Simulation summary

AlZn in R-3m / r2SCAN / V/N 15.3 Å^3/atom
CoMnSiO4 in Pnma / PBE+U / ΔE_f -2.34 eV per atom
BN, 2D sheet, in-plane strain: +2%, biaxial / PET-MAD-S 1.6 (machine-learned potential) / strain-induced change in total energy 20.39 meV atom⁻¹ / average in-plane stress (tensile positive) 5.764 N/m
GaInSc2O6 in R3, -2.4% (0001) biaxial strain / PBEsol / ⟨σ_∥⟩ (tension positive) -8.813 GPa
HfSiO4 in Imm2 / HSEsol / calculated electronic band gap 6.43 eV [measured: HfSiO4 (amorphous): band gap 6.0 eV]
FeRuTe4 in P2/m / PBEsol / V/N 21.5 Å^3/atom
WZrLi2O6 in R3 / GW (G0W0 from PBEsol) / calculated E_g (direct) 4.692 eV
MoSe2, 2D sheet, in-plane strain: +3%, biaxial / revPBE / electron affinity (EA) 4.25 eV
MoW2S6, 2D sheet, +4.8% uniaxial strain along the shortest lattice vector, other dimensions fixed / PBEsol / hole effective mass (harmonic mean over directions) 1.945 m_0 / strain-induced change in total energy 26.45 meV atom⁻¹ / in-plane uniaxial stress (+ tensile, − compressive) 5.967 N/m
CoNi2MnB2 in Cm / PBEsol / V/N 8.6 Å^3/atom
TiO2-II, +0.75% (100) biaxial strain / PBE / calculated electronic band gap 2.52 eV [measured: TiO2 (Pbcn): optical gap 3.18 eV (nanostructure, roughly, taken as an indirect gap, at an unstated temperature, by EELS and diffuse reflectance, on a nanocrystalline powder)]
Cs2SnF6 in Fm-3m / r2SCAN / electron effective mass m* 0.69 m_0
YScGaN3 in Pm / r2SCAN / ΔE_f -1.36 eV per atom
Ir3RuSi8 in C2/m, constrained to the RuCo3Si8 lattice / r2SCAN+rVV10 / density of states within about 0.4 eV of the Fermi energy 0.301 states/eV per atom
RuBaO2Se in P4/mmm, P = 15 GPa / PBE (remark: doubtful) / magnetic moment per atom 0.32 μB per atom
ZrSrTe6, 2D sheet, in-plane strain: +1.5%, biaxial / PBE (remark: doubtful) / workfunction 4.49 eV